[DFT-PBE] monoclinic NiFe in C2/m: magnetic moment per atom = 1.63 μB per atom; vs lab value: Fe0.5Ni0.5 (alloy, Fm-3m): saturation moment per atom = 1.65 μB (magnetisation)
[HSE03] monoclinic Zr4Cr3N7 in C2/m: magnetic moment per atom = 0.57 μB per atom